PET-OMat-S (machine-learned potential) predicts that Ti2NiAl5 (P2) has a cell volume per atom of 15.4 Å³/atom.

In the lab, FePt (P4/mmm) shows a volume of 13.70 Å³/atom (diffraction). PBEsol gives iron platinum (FePt) (R-3m) a cell volume per atom of 13.5 Å³/atom.

PET-OMat-S (machine-learned potential) gives the titanium aluminum carbide Ti$_5$Al$_2$C$_3$ (R-3m) a cell volume per atom of 13.3 Å³/atom.

PBEsol gives the indium gallium aluminum antimonide In$_2$GaAlSb$_4$ (P3m1) a cell volume per atom of 32.6 Å³/atom.

LDA predicts that WMoO6 (Pmm2) (-1.5% biaxial strain in the (001) plane) has a cell volume per atom of 13.4 Å³/atom.

PBE+D3(BJ) predicts that WSSe (P-6m2) (under biaxial strain of +1% in the (0001) plane) has a cell volume per atom of 18.9 Å³/atom.

PBE gives the cobalt tungsten molybdenum oxide Co$_2$WMoO$_8$ (P2) (uniaxially strained by -1.2% along [100]) a cell volume per atom of 10.9 Å³/atom.

PBEsol predicts that AgNbS3 (R3c) (+3.6% uniaxial strain along [1-100]) has a cell volume per atom of 19.7 Å³/atom.

PET-OMat-S (machine-learned potential) predicts that NdRh₃C (Pm3̄m, no. 221) has a cell volume per atom of 15.1 Å³/atom.

PBE gives NbAg intermetallic (Pm-3m) a cell volume per atom of 18.1 Å³/atom.

Experiment gives unstrained KAg3Se2 (C2/m) a volume of 23.98 Å³/atom (diffraction). PET-OMAD-S (machine-learned potential) gives the potassium silver selenide KAg$_3$Se$_2$ (C2/m) (under biaxial strain of -1.5% in the (010) plane) a cell volume per atom of 22.6 Å³/atom.

PBE+U gives the nickel molybdenum oxide Ni$_6$MoO$_{12}$ (R-3) a cell volume per atom of 10.2 Å³/atom.

LDA+U predicts that WVSe$_2$Te$_2$ (P-6m2) (without spin polarization) has a cell volume per atom of 21.1 Å³/atom.

PET-OMat-S (machine-learned potential) gives the niobium tungsten oxide NbWO$_5$ (I4mm) (at a pressure of 8 GPa) a cell volume per atom of 17.8 Å³/atom.

PBEsol predicts that TaMoN2 (P3m1) has a cell volume per atom of 10.2 Å³/atom.

r2SCAN predicts that TiW intermetallic (Cmmm) (under biaxial strain of +2% in the (001) plane) has a cell volume per atom of 16.2 Å³/atom.